tetragonal aluminum niobate (P-4m2), P = 5 GPa | GLLB-SC | direction-averaged hole mass m_h (harmonic mean): 1.099 m0
Mg2CdHgTe4 (Cm), -0.75% biaxial strain in the (001) plane | RPBE | m_e*: 0.11 m0
Cu8SbAs3 (Amm2), +0.5% biaxial strain in the (010) plane | DFT-r2SCAN | lattice constant a: 3.841 Å | b lattice parameter: 7.656 Å | c-axis lattice parameter: 11.93 Å | volumetric mass density: 8.092 g/cm3 | average nearest-neighbor distance ⟨d_NN⟩: 2.496 Å | min. Cu–1NN distance: 2.474 Å
tetragonal InN₄Sc₂Y (I4/mmm), sheared by +2.25% between the [110] and [001] axes | r2SCAN+rVV10 | strain energy per atom: 2.711 meV per atom | stress in shear: 3.067 GPa
rhombohedral lanthanum aluminate, uniaxially strained by +3% along [0001], zero transverse strain | DFT-PBEsol | min. optical phonon freq. at Γ (imag. as negative): -63.41 1/cm | one-third of the trace of the high-frequency dielectric tensor: 4.753 [experiment: unstrained LaAlO3 (perovskite, R-3c): electronic permittivity 4.51 (single crystal, FTIR reflectivity with factorized TO-LO fit)]
rhombohedral BiCd₂O₆Ta (R-3), (0001) in-plane biaxial strain of -3% | MACE-MPA-0 (machine-learned potential) | strain energy per atom: 17.92 meV per atom | mean in-plane stress σ_∥ (positive = tensile): -4.733 GPa
pilsenite (Bi₄Te₃) | r2SCAN+rVV10 | lattice constant a: 4.448 Å | c-axis lattice parameter: 42.73 Å | volumetric mass density: 8.292 g/cm3 | average nearest-neighbor distance ⟨d_NN⟩: 3.094 Å [experiment: a = 4.447 Å (powder XRD), density 8.45 g/cm³ (pilsenite)]
tetragonal hafnium oxide, (001) in-plane biaxial strain of +3% | DFT-PBEsol | m_e*: 0.70 m0
PbTaO3 (Pm-3m) | MACE-MPA-0 (machine-learned potential) | min. optical phonon freq. at Γ (imag. as negative): 66.41 1/cm
rhombohedral LiSbSe₂ (R-3m) | WC | min. optical phonon freq. at Γ (imag. as negative): 78.07 1/cm
SbSnTe₄Y, freestanding sheet, lattice fixed to that of SnBiSbTe₄ | revTPSS | direction-averaged hole mass m_h (harmonic mean): 0.233 m0
trigonal AlAsGaSb (P3m1), lattice fixed to that of GaAlPSb | GW (G₀W₀@PBE) | calculated lowest direct bandgap: 1.023 eV